Cd2 S2 Se1 Zn1 (space group Imm2), +1% uniaxial deformation along [100] by DFT-PBEsol -> hole mass (harmonic mean over directions) 0.251 m_e, energy relative to the unstrained cell 0.333 meV/atom, uniaxial stress, positive in tension 0.565 GPa
Si4 Ta1 W1 (space group C2/m), uniaxially strained by +3% along [100], zero transverse strain by DFT-PBE -> mean distance to the nearest neighbour 2.656 Å, shortest distance from Si to its first shell of neighbours 2.644 Å, longest distance from Si to its first shell of neighbours 2.752 Å
Bi1 O3 Sc1 (space group R3c) by HSEsol -> calculated band gap 4.2 eV
α-Sn (space group Fd-3m) by DFT-PBEsol -> volume 35 Å³ per atom; vs observed: volume 34.19 Å³/atom (diffraction)
Bi (space group C2/m) by r2SCAN+D3(BJ) -> density of states within about 0.4 eV of the Fermi level 0.512 states/eV per atom
Al1 In1 N4 Sc2 (space group P4/mmm), -1% uniaxial deformation along [001] by DFT-PBEsol -> lattice constant a 3.152 Å, lattice constant c 8.806 Å, density 5.462 g/cm³, mean distance to the nearest neighbour 2.095 Å, shortest distance from In to its first shell of neighbours 2.229 Å, longest distance from In to its first shell of neighbours 2.391 Å
Ni1 Ru1 (space group P4/mmm), uniaxially strained by +3% along [100], zero transverse strain by BLYP -> density of states within about 0.2 eV of the Fermi level 1.371 states/eV per atom, mean Fermi velocity 3.776 10⁵ m/s
Ca2 Hf1 O6 Zr1 (space group P4/mmm) by DFT-PBE (remark: without LO-TO splitting) -> highest zone-center phonon 842 cm⁻¹
In1 O6 Sc1 Y2 (space group R3), -3% (10-10) biaxial strain by DFT-PBEsol -> electron effective mass 0.48 electron masses
Cd2 Mg1 Se1 Te2 (space group P3m1), uniaxially strained by -2.4% along [1-100], zero transverse strain by DFT-PBEsol (remark: without LO-TO splitting) -> highest zone-center phonon 252 cm⁻¹
Ga3 La1 Pd2 (space group P6/mmm) by DFT-PBEsol -> formation energy -0.8 eV per atom
As1 Cu1 O1 (space group Pnma) by SevenNet-l3i5 (machine-learned potential) -> shear modulus (Hill average) 16.15 GPa, Young's modulus (Hill average) 44.56 GPa, Poisson's ratio (Hill average) 0.379, longitudinal speed of sound in a polycrystal 3.799 km/s, transverse speed of sound in a polycrystal 1.676 km/s, elastic Debye temperature 229.0 K
Ge4 N8 Si1 Sn1 (space group R3m) by DFT-PBE -> electron effective mass 0.15 electron masses
La2 O6 Pb1 Zr1 (space group R-3) by DFT-PBEsol -> calculated smallest direct gap 2.595 eV
TiGeSi (space group Fdd2) by DFT-PBEsol -> volume 15 Å³ per atom
tetragonal CsAuI3 by DFT-PBE -> volume 45 Å³ per atom; vs observed: volume 41.49 Å³/atom (297 K, diffraction)
As1 Ga1 by PBE+D4 -> volume 23 Å³ per atom; vs observed: volume 22.59 Å³/atom (diffraction)
low cristobalite (SiO2) by BKS (force field) -> volume 13 Å³ per atom; vs observed: volume 14.27 Å³/atom (296 K, diffraction)
Au2 Ge2 Te5 (space group P-3m1), P-3m1 configuration, 14% heteroatomic pairs by rVV10 -> density of states within about 0.4 eV of the Fermi level 0.467 states/eV per atom, energy relative to the P-3m1 order with 29% unlike pairs -20.81 meV/atom
Hf1 Mo1 O5 (space group Pm) by DFT-PBE -> lattice constant a 3.964 Å, lattice constant b 3.796 Å, lattice constant c 6.563 Å, density 6.038 g/cm³, mean distance to the nearest neighbour 1.889 Å, β of the conventional cell 99.31 °
BaAuInAs2 (space group P3m1), +3% uniaxial strain along [0001], other dimensions held by rev-vdW-DF2 -> energy relative to the unstrained cell 4.946 meV/atom, uniaxial stress, positive in tension 1.926 GPa
Co1 Ni1 Si2 (space group Pmn21), -0.5% (100) biaxial strain by GFN1-xTB (tight binding) -> volume 13 Å³ per atom
Sc3Al5N8 (space group Pm) by DFT-HSE06 -> calculated smallest direct gap 4.704 eV
ZnTe (space group F-43m), +2.4% biaxial strain in the (001) plane by BLYP+D3 -> energy relative to the unstrained cell 5.220 meV/atom, mean in-plane stress, positive in tension 1.152 GPa